Crystal, Space group, System, Theory, Remark, Highest optical phonon frequency at Γ [cm-1], observed
Ge1 I6 K2 Sn1, #6, -, PET-MAD-S 1.6 (machine-learned potential), without LO-TO splitting, 167, -
2H-gallium arsenide, -, "+1.5% strain along the [0001] axis, no transverse cell relaxation", MACE-MPA-0+D3(BJ) (machine-learned potential), without LO-TO splitting, 252, "GaAs (P63mc): highest zone-centre phonon 267 cm⁻¹ (nanostructure, Raman scattering at room temperature)"
Hf1 N8 Si5, #82, -, PET-OMat-S+D3(BJ) (machine-learned potential), without LO-TO splitting, 960, -
Mo3 S8 Ti1, #187, -, rVV10, without LO-TO splitting, 436, -
Mo1 S1 Se1, #187, -, MACE-MPA-0+D3(BJ) (machine-learned potential), without LO-TO splitting, 472, "Mo1 S1 Se1 (Janus 2H-type monolayer, P3m1): highest zone-centre phonon 444 cm⁻¹ (monolayer, 10 K, Raman)"
Nb1 P2 Ta1, #44, under biaxial strain of -1.2% in the (010) plane, r2SCAN, without LO-TO splitting, 407, -
arsenic trisulfide, #12, -, revPBE+D3(BJ), without LO-TO splitting, 345, -
Ca2 Hf1 O6 Zr1, #160, -, MACE-MPA-0 (machine-learned potential), without LO-TO splitting, 816, -
AgAl, P-6m2, -, r2SCAN, without LO-TO splitting, 260, -
Ge3Si3N8, P-6, +2% biaxial strain in the (0001) plane, r2SCAN, without LO-TO splitting, 964, -
chalcopyrite zinc silicon arsenide, -, -, LDA, without LO-TO splitting, 398, -
HfSiC2, Pm, -, PET-MAD-S 1.6 (machine-learned potential), without LO-TO splitting, 900, -
ZrPt2CoSi4, Pm, -, PET-OMat-S (machine-learned potential), without LO-TO splitting, 370, -
Cd1 Pd2, #227, -, r2SCAN, without LO-TO splitting, 309, -
B2 iron monoaluminide, -, -, MACE-MPA-0 (machine-learned potential), without LO-TO splitting, 294, -
Ni1 P4 Pb3, #121, -, MACE-MPA-0 (machine-learned potential), without LO-TO splitting, 302, -
zinc-blende CuCl, F-43m, +1.5% uniaxial strain along [110], PET-OMAD-S+D3(BJ) (machine-learned potential), without LO-TO splitting, 196, "unstrained CuCl (F-43m): highest zone-centre phonon 166 cm⁻¹ (4.2 K, inelastic neutron scattering)"
Ag1 Pt1 Sn2, #164, keeping the PtCuSn2 lattice, PBE, without LO-TO splitting, 248, -
Ru2FeSi, Fm-3m, -, MACE-MPA-0 (machine-learned potential), without LO-TO splitting, 293, -
bismuth sulfide, #166, under biaxial strain of -1.5% in the (0001) plane, r2SCAN+D3(BJ), without LO-TO splitting, 281, -
Ni2 Pd1 Pt1, #12, -, EAM (force field), without LO-TO splitting, 264, -
Hf5SiN8, R-3m, -, MACE-MPA-0+D3(BJ) (machine-learned potential), without LO-TO splitting, 746, -
alpha-gallium oxide, -, -, SevenNet-0 (machine-learned potential), without LO-TO splitting, 650, "Ga2O3 (corundum, R-3c): highest zone-centre phonon 686.7 cm⁻¹ (film, Raman scattering)"
Bi2 Th1, #129, pressurized to 1 GPa, r2SCAN, without LO-TO splitting, 114, -